Formula & Space group & Case & observed & Functional & Remark & Result \\
\hline
monoclinic YScSi2O7 & C2 & - & - & an estimate of Ce³⁺'s light (r²SCAN+U ΔSCF and a learned potential's force constants, scaled to measurement) & - & estimated Ce³⁺ 5d–4f photoluminescence (PL) energy 3.26 eV \\
orthorhombic Zr6RuO & Pmc21 & (010) surface & - & r2SCAN meta-GGA & - & WF 3.45 eV \\
orthorhombic SrNdCuS3 & Pnma & (001) surface & - & r2SCAN meta-GGA & - & E_surf 0.71 J m⁻² \\
rhombohedral UCo3 & R-3m & - & - & r2SCAN meta-GGA & - & ΔHf -0.06 eV per atom \\
C14 YRu2 & - & - & - & r²SCAN+rVV10 & - & highest magnetic moment on any atom 0.08 Bohr magnetons; saturation magnetization 0.03 T; modulus of the electron spin polarization P(EF) 9 % \\
tetradymite-type Sb2Te2Se & - & - & - & vdW-DF3-opt2 & - & net magnetic moment μ 0.00 μB per atom \\
triclinic Ag8BiGa7O16 & P1 & (-111) surface & - & r2SCAN meta-GGA & perhaps lowered by a distortion & E_surf 0.80 J m⁻² \\
trigonal BaZrTeO6 & P-31c & - & - & r²SCAN+rVV10 & - & G 39 GPa; modulus of elasticity in tension 102 GPa \\
Hf16N & P-3m1 & no spin & - & r2SCAN meta-GGA & - & atomic volume 21.2 Å³/atom \\
monoclinic ordered Sc2Te2.5S0.5 & C2/m & - & - & r²SCAN+rVV10 & - & bulk modulus K 43 GPa \\
monoclinic LaPt2Al3 & C2/m & (20-1) surface & - & r2SCAN meta-GGA & - & WF 3.57 eV \\
tetragonal Ga16Ge7CS8 & I-4 & - & - & r²SCANh & - & ΔHf -0.35 eV per atom \\
monoclinic AuTl5Bi2 & C2/c & - & - & r2SCAN meta-GGA & - & ΔHf -0.03 eV per atom \\
monoclinic SrNb2O6 (strontium metaniobate) & C2/c & - & SrNb2O6 (P21/c): band gap 4.18 eV (powder, UV-vis diffuse reflectance absorption edge) & HSE06 hybrid DFT & - & calculated Eg 4.67 eV \\
rhombohedral Mg3Ga2Se6 & R3 & - & - & r²SCAN+rVV10 & - & net magnetic moment μ 0.00 μB per atom \\
Ga4SnSb2Te & P-42m & (110) surface & - & HSE06, as a correction to r²SCAN+rVV10 & - & IP (HSE06) 4.64 eV; depth of the HSE06 conduction band edge below the vacuum level at the most stable surface 4.24 eV \\